Sr3N2 (strontium nitride) (space group R-3c)
functional: r2SCAN meta-GGA
average volume per atom: 23 Å3/atom

Sr3Pa2ZrN6 (space group C2/m)
functional: r2SCAN meta-GGA
average volume per atom: 16 Å3/atom

LiAg2VO4 (space group I-4)
functional: r2SCAN meta-GGA
average volume per atom: 13 Å3/atom

Rb2Ba2US6 (space group C2/m)
functional: r²SCAN+rVV10
average volume per atom: 34 Å3/atom

SrLa6Te8 (space group Fm-3m)
functional: r²SCAN+rVV10
average volume per atom: 36 Å3/atom

Fe2Ni2Pd2Pt (space group C2/m)
functional: r2SCAN meta-GGA
average volume per atom: 13 Å3/atom

C4H13N3NiO6V2 (space group P-1)
functional: r²SCAN+rVV10
average volume per atom: 9 Å3/atom

CsTcHCl6 (space group Cm)
functional: r²SCAN+rVV10
average volume per atom: 28 Å3/atom

RbAc5Se8 (space group I-4)
functional: r²SCAN+rVV10
average volume per atom: 30 Å3/atom

V3O5F (space group Amm2)
functional: r²SCAN+U
average volume per atom: 10 Å3/atom

C4H6AgN3 (space group I-42d)
functional: r²SCAN+rVV10
average volume per atom: 10 Å3/atom
experiment: volume = 10.36 Å³/atom (291 K, diffraction)

Na2Tl3RhF9 (space group P-3m1)
functional: r2SCAN meta-GGA
average volume per atom: 16 Å3/atom

SrCuF4 (space group I4_1/a)
functional: r2SCAN meta-GGA
average volume per atom: 14 Å3/atom
experiment: SrCuF4 (I4/mcm): volume = 14.16 Å³/atom (diffraction)

TaNb2Mo2 (space group Cmcm)
functional: r2SCAN meta-GGA
average volume per atom: 17 Å3/atom

La4PtPS2 (space group P2/m)
functional: r²SCAN+rVV10
average volume per atom: 27 Å3/atom

K2ZnP4O12 (space group Cc)
functional: r2SCAN meta-GGA
average volume per atom: 14 Å3/atom